At the HSE06 level, La3ScO [Pm-3m] (remark: doubtful: it includes the strain energy of another functional's geometry) shows a formation energy per atom of -1.19 eV/atom.

According to PBEsol, InAl2PAs2 [Imm2] has a first-shell In bond distance (max.) of 2.630 Å.

According to PBEsol, Mg$_3$ZnTi$_2$O$_8$ [R$\bar{3}$m, rhombohedral] has an elastic stiffness constant C$_{13}$ of 107.5 GPa, an elastic stiffness constant C$_{33}$ of 278.3 GPa, an elastic stiffness constant C$_{44}$ of 69.57 GPa, a Hill-averaged Poisson ratio of 0.301, a longitudinal sound velocity v$_l$ (polycrystalline) of 8.081 km/s and a transverse elastic wave velocity in the polycrystal of 4.314 km/s.

At the GFN1-xTB (tight binding) level, ordered Si$_{0.4375}$Ge$_{0.5625}$ [P3m1, trigonal] shows a lowest optical phonon frequency at Γ (imaginary shown as negative) of 30.72 cm-1.

At the r2SCAN level, Ru$_3$As$_7$P$_5$ [P1, triclinic] (ε_[010] = +3%, uniaxial) (remark: doubtful) shows a mean high-frequency relative permittivity of 17.91 and a directionally averaged long-wavelength refractive index of 4.232.

At the r2SCAN+D3(BJ) level, InGaS$_3$ [Cmc2$_1$, orthorhombic] (ε_[100] = -2%, uniaxial) shows a calculated E$_g$^dir of 2.495 eV. When unstrained InGaS3 (P61) is measured, the band gap is 2.73 eV (imaging spectroscopic ellipsometry).

According to PBEsol, Co$_2$Pt$_2$Al [C2/m, monoclinic] has a lowest optical phonon frequency at Γ (imaginary shown as negative) of 116.4 cm-1.

According to LDA, Ti$_4$AuAg [Cmmm, orthorhombic] (remark: without LO-TO splitting) has a highest phonon wavenumber at q = 0 (without LO–TO splitting) of 311 cm-1.

At the HSE06+D3(BJ) level, HRhSe2 [Pmn21] (on the lattice of HRhS2) shows a lowest optical phonon frequency at Γ (imaginary shown as negative) of 77.22 cm-1.

According to TASK, NaCuHgSiSSe$_3$ [P1, triclinic] (remark: doubtful) has a hole conductivity effective mass (directional harmonic mean) of 1.891 m0.

According to r2SCAN+rVV10, In$_4$AlPAs$_4$ [R3m, rhombohedral] (ε_[11$\bar{2}$0] = -3%, uniaxial) has an E$_{strain}$ of 6.782 meV atom⁻¹ and a uniaxial stress (tension positive) of -2.768 GPa.

According to HSE06, HfZrLiAg [P4mm, tetragonal] (remark: doubtful: it includes the strain energy of another functional's geometry) has a formation energy per atom of -0.02 eV/atom.

According to GW (G₀W₀@PBE), HfSi$_5$C$_6$ [R3, rhombohedral] has a calculated electronic band gap of 2.06 eV.

According to PET-OMat-S (machine-learned potential), Al6NP5 [Pmm2] has a B$_0$ of 88 GPa.

At the r2SCAN+SOC level, Cu$_2$Ga$_2$STe$_3$ [C2, monoclinic] (under biaxial strain of +2% in the (001) plane) shows a calculated electronic band gap of 0.51 eV.

At the SG4 level, Ti2InN [P63/mmc] (remark: without LO-TO splitting) shows a highest phonon wavenumber at q = 0 (without LO–TO splitting) of 598 cm-1.